Computed values

| compound | symmetry | functional | remark | ΔH<sub>f</sub> [eV per atom] | measured |
|---|---|---|---|---|---|
| GeBi2S2Te2 | R-3m | r2SCAN | doubtful: it includes the strain energy of another functional's geometry | 0.02 | - |
| TiIrO4 | Cmmm | SevenNet-l3i5 (machine-learned potential) | - | -1.86 | - |
| tetragonal PbSn<sub>4</sub> | No. 119 | PBE | doubtful: it includes the strain energy of another functional's geometry | 0.08 | - |
| monoclinic InGaS<sub>3</sub> | No. 12 | LDA | doubtful: it includes the strain energy of another functional's geometry | -0.73 | - |
| monoclinic LuTaO<sub>4</sub> | No. 13 | PBE | - | -3.21 | - |
| Mo3ReS8 | Pmm2 | LDA | doubtful: it includes the strain energy of another functional's geometry | -0.94 | - |
| monoclinic RuNiSi<sub>2</sub> | No. 4 | r2SCAN | - | -0.59 | - |
| CdO | Fm-3m | SevenNet-l3i5 (machine-learned potential) | - | -1.02 | formation enthalpy -61.7 kcal/mol (monteponite, 298 K) |
| cubic Pt<sub>2</sub>Cd<sub>3</sub>Ga | No. 224 | PET-OMAD-S (machine-learned potential) | - | -0.23 | - |
| tetragonal Ag<sub>3</sub>ClF<sub>2</sub> | No. 139 | PBE | - | -0.88 | - |
| monoclinic CdHg<sub>3</sub>SeTe<sub>3</sub> | No. 8 | r2SCAN | - | -0.30 | - |
| PtAu | P4/mmm | optB88-vdW | doubtful: it includes the strain energy of another functional's geometry | 0.07 | - |
| Ti3Co2PtGeSi2 | Amm2 | PET-OMat-S (machine-learned potential) | - | -0.78 | - |
| tetragonal InGa<sub>2</sub>AsP<sub>2</sub> | No. 99 | PBE+D4 | doubtful: it includes the strain energy of another functional's geometry | -0.04 | - |
| AlGaN2 | Cm | MACE-MPA-0 (machine-learned potential) | - | -1.00 | - |
| tetragonal AgBS<sub>2</sub> | No. 122 | PET-OMat-S (machine-learned potential) | - | -0.24 | - |
| Ag4In7Bi | Amm2 | MACE-MPA-0 (machine-learned potential) | - | -0.03 | - |
| hexagonal InAlO<sub>3</sub> | No. 194 | r2SCAN | - | -2.55 | - |
| In4GaAs4Sb | R3m | PBEsol | - | -0.18 | - |
| Bi2TeSSe | Pm | optB88-vdW | - | -0.40 | - |
| monoclinic YLu<sub>3</sub>O<sub>6</sub> | No. 8 | MACE-MPA-0 (machine-learned potential) | - | -3.74 | - |
| monoclinic Ru<sub>2</sub>Cu<sub>3</sub>Al<sub>5</sub> | No. 12 | PBEsol | - | -0.45 | - |
| orthorhombic YNbSi<sub>4</sub> | No. 38 | PBE | - | -0.49 | - |
| tetragonal perovskite NaTaO<sub>3</sub> | - | LDA | - | -2.99 | NaTaO3 (orthorhombic perovskite, Pnma): formation enthalpy -1378 kJ/mol (powder, 298 K, oxide melt solution calorimetry with thermochemical cycle) |